{"formula": "Cu3AsSe4", "sg": "Pmn21", "case": "neutral Se interstitial, 32-atom cell, from the pure elements", "xc": "SCAN+rVV10", "remark": "doubtful: it includes the strain energy of another functional's geometry", "defect formation energy [eV]": 1.43}
{"formula": "InNiRuZr (1 1 0)", "sg": "F-43m, #216", "case": "6.7 Å slab", "xc": "BEEF-vdW", "work function [eV]": 4.36}
{"formula": "Zn2Au2LaMg (10-10)", "sg": "P-3m1, #164", "case": "11.6 Å slab", "xc": "r2SCAN meta-GGA", "surface energy [J/m²]": 1.25}
{"formula": "TaSn2S3Se3", "sg": "P3m1", "case": "As substituting for Se (site 1 of 3), 1 in 12", "xc": "rVV10", "density of states within about 0.4 eV of the Fermi level [states/eV per atom]": 0.331}
{"formula": "cinnabar HgTe", "case": "calcium-on-mercury substitution, 1/12 substitution", "xc": "HSE06 hybrid DFT", "calculated widest gap near the Fermi level [eV]": 1.121, "calculated gap between filled and empty levels [eV]": 1.121, "measured": "undoped HgTe (phase not stated): band gap = 0.0 eV (zero-gap material)"}
{"formula": "Mn5Si3", "sg": "P6_3/mcm, #193", "case": "gallium-on-silicon substitution, 1/12 substitution", "xc": "MACE-MPA-0 (machine-learned potential)", "substitution energy [eV]": 1.17}
{"formula": "NiRuWSi3 (11-20)", "sg": "R3m, #160", "case": "3.9 Å slab", "xc": "DFT-LDA", "remark": "doubtful: it includes the strain energy of another functional's geometry", "surface energy [J/m²]": 2.10}
{"formula": "LaIrAs2", "sg": "R-3m", "xc": "r2SCAN+SOC", "remark": "doubtful: the gap is so narrow that the bands may be crossed or inverted", "calculated smallest direct gap [eV]": 0.020}
{"formula": "Cd2Zn3S3Se2", "sg": "R3m", "xc": "HSEsol", "calculated band gap [eV]": 1.59}
{"formula": "InGaSb2", "sg": "Pmc21", "case": "Sn substituting for In, 1 in 8", "xc": "r2SCAN+SOC", "remark": "doubtful: it includes the strain energy of another functional's geometry", "substitution energy [eV]": 0.87}
{"formula": "Cd2Zn3S4Se", "sg": "I-4m2", "case": "(100) surface, 7.9 Å film", "xc": "AM05", "ionization potential [eV]": 5.71}
{"formula": "NiRu2Mo", "case": "slab model of the (100) surface, thickness ≈ 8 Å, indexed as {11-20} in the underlying hexagonal cell, Cu substituted for the outermost Ni", "xc": "HSE06 hybrid DFT", "calculated band gap [eV]": 0.00}
{"formula": "ZnRu2W", "sg": "Fm-3m, #225", "case": "neutral zinc antisite on the tungsten site, 32-atom supercell, referenced to the pure elements", "xc": "r2SCAN+D3(BJ)", "defect formation energy [eV]": 0.79}
{"formula": "LuY3Si4", "sg": "Cm, #8", "xc": "GGA-PBEsol", "volume [Å³ per atom]": 20.6}
{"formula": "ZnRuZr2 (1 1 0)", "sg": "P4/mmm, #123", "case": "9.2 Å slab", "xc": "r2SCAN meta-GGA", "mean distance to the nearest neighbour [Å]": 2.755, "distance between the film's outermost nuclei [Å]": 7.010, "shortest distance between two atoms [Å]": 2.665}
{"formula": "Hf2ZrSiC4", "sg": "P3m1", "xc": "GGA-PBEsol", "elastic Debye temperature [K]": 357.0}
{"formula": "Ti2WC2Si", "sg": "P6_3/mmc, #194", "case": "gallium-on-silicon substitution, 1/8 substitution", "xc": "r2SCAN meta-GGA", "lattice constant a [Å]": 3.078, "lattice constant c [Å]": 17.59, "mean distance from the doped site to its 6 nearest neighbours [Å]": 2.729, "change in volume per atom [%]": 0.422}
{"formula": "Al4ZnAg3Ba2", "sg": "P-4m2, #115", "case": "neutral silver antisite on the aluminum site (site 1 of 3), 40-atom host supercell", "xc": "rev-vdW-DF2", "density of states within about 0.4 eV of the Fermi level [states/eV per atom]": 0.600}
{"formula": "NiPtCo2Fe2 (10-10)", "sg": "P-3m1, #164", "case": "14.0 Å slab", "xc": "r2SCAN meta-GGA", "density of states within about 0.2 eV of the Fermi level [states/eV per atom]": 0.543, "spin polarisation near the Fermi level [%]": -50.09, "largest spin moment on one atom [μB]": 3.176}
{"formula": "HfSSe", "sg": "P2_1/m, #11", "case": "free-standing 2D crystal, 2-layer stack", "xc": "HSE06+D3(BJ)", "electron affinity [eV]": 4.89}
{"formula": "Ag2GeTe3 (1 1 0)", "sg": "Cmc2_1, #36", "case": "19.8 Å slab", "xc": "PBEsol+D3(BJ)", "calculated band gap [eV]": 0.33, "measured": "bulk Ag2GeTe3 (phase not stated): band gap = 0.25 eV (thermal gap, transport)"}
{"formula": "MgWRh6", "sg": "P4/mmm", "case": "neutral C interstitial, 32-atom cell", "xc": "DFT-LDA", "density of states within about 0.4 eV of the Fermi level [states/eV per atom]": 0.742}
{"formula": "ordered InAs0.5Sb0.5", "sg": "P4/nmm, #129", "xc": "GGA-PBEsol", "lattice constant a [Å]": 5.675, "lattice constant c [Å]": 6.334, "density [g/cm³]": 6.942, "mean distance to the nearest neighbour [Å]": 2.816, "shortest distance between two atoms [Å]": 2.700}
{"formula": "BiPtBaO6", "sg": "P312, #149", "case": "neutral interstitial oxygen, 27-atom host supercell", "xc": "r2SCAN meta-GGA", "largest shift of a host atom [Å]": 0.691}
{"formula": "HfGe3Si2N8", "sg": "R3m", "case": "neutral N vacancy (next to 2 Ge and 2 Si), 28-atom cell", "xc": "BEEF-vdW", "calculated widest gap near the Fermi level [eV]": 0.319, "calculated gap between filled and empty levels [eV]": 0.000}
{"formula": "GaRhVTi (1 1 0)", "sg": "F-43m, #216", "case": "6.5 Å slab", "xc": "r2SCAN meta-GGA", "surface energy [J/m²]": 2.21}
{"formula": "AlGa5N5As", "sg": "P3, #143", "case": "neutral gallium-site vacancy (site 3 of 3), 36-atom supercell, referenced to the pure elements", "xc": "r2SCAN meta-GGA", "defect formation energy [eV]": 6.87}
{"formula": "Ti2TaGe", "sg": "P4/mmm", "case": "(110) surface, 7.0 Å film", "xc": "r2SCAN meta-GGA", "density of states within about 0.2 eV of the Fermi level [states/eV per atom]": 0.904}
{"formula": "LaSF (11-20)", "sg": "P-6m2, #187", "case": "8.2 Å slab", "xc": "GGA-PBEsol", "calculated smallest direct gap [eV]": 1.978, "measured": "bulk LaSF (P4/nmm): optical gap = 2.8 eV (at an unstated temperature)"}
{"formula": "GaCuV2 (0 1 0)", "sg": "P2_1/m, #11", "case": "9.4 Å slab", "xc": "vdW-DF2", "work function [eV]": 4.34}
{"formula": "ordered Ba0.5Sr0.5Au2 (1 0 0)", "sg": "Immm, #71", "case": "9.5 Å slab", "xc": "r2SCAN+SOC", "work function [eV]": 3.27}
{"formula": "TaZr3C2", "sg": "P-3m1, #164", "xc": "GGA-PBEsol", "elastic constant C33 [GPa]": 258.2, "elastic constant C44 [GPa]": 17.79, "highest zone-centre vibration of the computed cell [cm⁻¹]": 630.4, "energy of mixing from Ta2C and Zr2C in the P-3m1 structure [meV/atom]": 33.11, "Poisson's ratio (Hill average)": 0.346}